{"compound": "berlinite (AlPO₄)", "system": "at 5 GPa", "method": "r2SCANh", "calculated energy band gap [eV]": 7.67, "lab value": "AlPO4 (phase not stated) at ambient pressure: optical gap = 8.1 eV"}
{"compound": "Re1 W3", "space_group": "Pm3̄n", "method": "PBE", "calculated energy band gap [eV]": 0.00, "lab value": "band gap = 0 eV (A15, a metal, no gap)"}
{"compound": "In1 N3 Si1 Zn1", "space_group": "Cc", "system": "-1.2% biaxial strain in the (001) plane", "method": "GW (G₀W₀@PBE)", "calculated energy band gap [eV]": 2.71}
{"compound": "NaSi", "space_group": "C2/c", "method": "r2SCAN+rVV10", "calculated energy band gap [eV]": 1.42}
{"compound": "Mo1 O8 Ta1 V1", "space_group": "Cm", "method": "r2SCAN+rVV10", "calculated energy band gap [eV]": 1.39}
{"compound": "Os1 S2", "space_group": "Pnnm", "method": "SCAN", "calculated energy band gap [eV]": 0.39, "lab value": "Os1 S2 (pyrite, Pa-3): optical gap = 2.0 eV (polycrystal)"}
{"compound": "wurtzite GaP", "space_group": "P6₃mc", "system": "-1.5% biaxial strain in the (0001) plane", "method": "AM05", "calculated energy band gap [eV]": 1.34, "lab value": "GaP (wurtzite, P63mc): band gap = 2.13 eV (nanostructure, 4 K)"}
{"compound": "Pb1 Se1", "system": "2D sheet, +1% uniaxial strain in its plane, at right angles to a shortest lattice vector", "method": "LDA", "calculated energy band gap [eV]": 1.03}
{"compound": "Ga5AlN6", "space_group": "P3m1", "system": "-0.5% biaxial strain in the (0001) plane", "method": "HSE06@PBE", "calculated energy band gap [eV]": 3.49}
{"compound": "Sr6SiGeO2", "space_group": "Pmma", "method": "rVV10", "calculated energy band gap [eV]": 0.16}
{"compound": "F2 Fe1", "space_group": "P4₂/mnm", "system": "+1% uniaxial strain along [110]", "method": "PBEsol", "remark": "not the ground state", "calculated energy band gap [eV]": 0.00}
{"compound": "C2 Hf1 Ta1", "space_group": "Cm", "system": "-3% biaxial strain in the (001) plane, other dimensions held", "method": "PBE", "calculated energy band gap [eV]": 0.00}